First-principles data

Task: estimate the PBEsol+D3 result for Al at the Mg position (AlMg) in tetragonal ordered Mg0.25Cd0.25Zn0.5O in #111 (1 of 4 replaced) (remark: doubtful).
Answer: substitutional energy -0.9 eV

Q: What does DFT (LDA) give for Au at the Rh position (AuRh) (site 1 of 2) in orthorhombic NbRh in #51 (1 of 12 replaced) (remark: doubtful: it includes the strain energy of another functional's geometry)?
A: The substitutional energy is 0.5 eV.

Q: What does SevenNet-l3i5 (machine-learned potential) give for monoclinic ordered ZnS0.25Te0.25Se0.5 in #6?
A: The volume per atom is 24 Å3/atom.

Q: What does MACE-MPA-0 (machine-learned potential) give for the neutral Cu interstitial (Cu(i)) in rhombohedral NaSr3RuO6 in #167 (44 atoms per supercell, pure elements as reference) (remark: not the ground state)?
A: The E_f is 2.1 eV.

Q: What does HSE06+D3 give for a sheet of InGeS3 in P-31m (4 layers)?
A: The calculated energy gap is 2.3 eV.

Q: What does PET-OMAD-S (machine-learned potential) give for rhombohedral CdGa4Bi4S in #160?
A: The C44 is 14.30 GPa, the ν (Hill average) is 0.326, the longitudinal wave velocity of the polycrystalline aggregate is 3.054 km s⁻¹, the transverse elastic wave velocity in the polycrystal is 1.550 km s⁻¹ and the elastic Debye temperature θ_D is 166.0 K.

Q: What does r2SCAN+SOC give for a neutral native Cu interstitial (Cu(i)) in rhombohedral AgCu8Se6 in #148 (30 atoms per supercell, pure elements as reference) (remark: doubtful: it includes the strain energy of another functional's geometry)?
A: The E_f is 0.3 eV.

Experiment gives InCrO3 (Pnma) an ordered moment of 2.5 μB (for Cr, at 1.5 K, by neutron diffraction, on a polycrystal).
Q: What does r2SCAN+rVV10 give for perovskite InCrO3 (remark: not the ground state)?
A: The largest local magnetic moment (spin contribution) is 2.560 μ_B.

Q: What does DFT-r2SCAN give for a (001)-oriented surface of monoclinic IrSbAs in #14 (slab thickness = 14.7 Å)?
A: The surface energy is 1.3 J/m^2.

In the lab, bulk HfO2 (monoclinic, P21/c) shows a smallest direct gap of 5.61 eV (powder, 300 K, diffuse reflectance).
Q: What does sX-LDA give for a (100)-oriented surface of monoclinic hafnium oxide (slab thickness = 5.0 Å)?
A: The calculated E_g^dir is 4.843 eV.

Task: estimate the DFT-PBEsol result for a (11-20)-oriented surface of rhombohedral B2PSb in #160 (slab thickness = 6.9 Å).
Answer: conduction band minimum below the vacuum level 4.8 eV

Q: What does DFT-PBEsol give for a (100)-oriented surface of tetragonal CaPtCuGa2 in #129 (slab thickness = 6.4 Å)?
A: The electron work function is 4.0 eV.

Task: estimate the DFT-HSE06 result for tetragonal SrIr2Si2 in #129.
Answer: mean density of states in a window of roughly ±0.2 eV centred on E_F 0.348 states/eV per atom

Task: estimate the DFT-r2SCAN result for V5Cr3 in P4/mmm.
Answer: ΔE_f 0.0 eV atom⁻¹

Q: What does DFT-HSE06 give for trigonal Au4In3Sb3 in #156?
A: The calculated energy gap is 0.0 eV.

Task: estimate the DFT-PBEsol result for tetragonal Ta2MoMn in #123.
Answer: C13 156.1 GPa, C33 435.1 GPa, C44 72.69 GPa, ν (Hill average) 0.333, longitudinal wave velocity of the polycrystalline aggregate 5.149 km s⁻¹ and transverse elastic wave velocity in the polycrystal 2.576 km s⁻¹

Task: estimate the DFT-HSE06 result for the (10-10) surface of Fe6Ge2P in P-62m (16.4 Å film).
Answer: calculated energy gap 0.0 eV

Task: estimate the DFT-r2SCAN result for orthorhombic Ce2Ni2Sn in #71.
Answer: net magnetization 0.2 μB per atom

Q: What does DD-r2SCANH give for Pb substituting for Al (site 3 of 3) in Al4CO4 in Cmc21 (3.12% Pb) (remark: doubtful)?
A: The calculated widest gap in the density of states around E_F is 3.304 eV.

Task: estimate the HLE17 result for rhombohedral Ir2CuAl4 in #166.
Answer: calculated energy gap 0.0 eV

Task: estimate the rev-vdW-DF2 result for a neutral Ag vacancy in AgAt in F-43m (32-atom cell, At-rich) (remark: doubtful: it includes the strain energy of another functional's geometry).
Answer: E_f -0.4 eV

Task: estimate the r2SCAN+D3(BJ)-ATM result for a neutral P vacancy defect (VP) (site 5 of 5) in triclinic ordered Ta0.375Nb0.625P in #1 (32 atoms per supercell, pure elements as reference) (remark: doubtful: it includes the strain energy of another functional's geometry).
Answer: E_f 4.7 eV

Task: estimate the DFT-r2SCAN result for cubic ordered Ti6ZnAl0.5Ga0.5 in #202.
Answer: volume per atom 16 Å3/atom

Q: What does optB86b-vdW give for a (10-10)-oriented surface of trigonal Ca2SnTe3 in #164 (slab thickness = 11.6 Å)?
A: The conduction band minimum below the vacuum level is 3.1 eV.

Q: What does MS1 give for Sn at the Ge position (SnGe) (next to 6 Ni and 3 Pd) in trigonal PdNiGe in #157 (1 of 9 replaced) (remark: doubtful: it includes the strain energy of another functional's geometry)?
A: The substitutional energy is 1.0 eV.

Task: estimate the DFT-HSE06 result for a neutral F vacancy defect (VF) (next to 1 Mn and 2 Zn) in orthorhombic MnZnF4 in #30 (24 atoms/cell) (remark: not the ground state).
Answer: average outward relaxation of the first-neighbor shell around the defect -0.117 angstrom and max. displacement of host atoms 0.447 angstrom

Task: estimate the r2SCAN+rVV10 result for neutral antisite Co on the Pt sublattice (CoPt) (next to 4 Co and 8 Pt) in tetragonal MnCoPt6 in #123 (32 atoms per supercell, pure elements as reference) (remark: not the ground state; doubtful: it includes the strain energy of another functional's geometry).
Answer: E_f 0.1 eV

Task: estimate the DFT-PBEsol result for a (100)-oriented surface of tetragonal SrAc2S2H4 in #139 (slab thickness = 6.2 Å).
Answer: IP 3.4 eV

Task: estimate the HSE06+D3 result for a sheet of ScTeI in Pmmn (2 layers).
Answer: IP 5.6 eV

Task: estimate the DFT-PBEsol result for As substituting for Au in TiAu2 in I4/mmm (1 in 18).
Answer: mean density of states in a window of roughly ±0.4 eV centred on E_F 0.704 states/eV per atom, degree of spin polarisation around E_F 4.38 %, net spin magnetization integrated over the cell 1.877 μ_B and largest local magnetic moment (spin contribution) 0.283 μ_B

Task: estimate the DFT-PBEsol result for the (101) surface of FeIn2Se4 in I-42m (15.4 Å film).
Answer: surface energy 0.4 J/m^2

Task: estimate the DFT-r2SCAN result for a neutral Mo vacancy defect (VMo) in hexagonal TiMoAlC in #186 (32 atoms/cell).
Answer: average outward relaxation of the first-neighbor shell around the defect 0.018 angstrom and max. displacement of host atoms 0.078 angstrom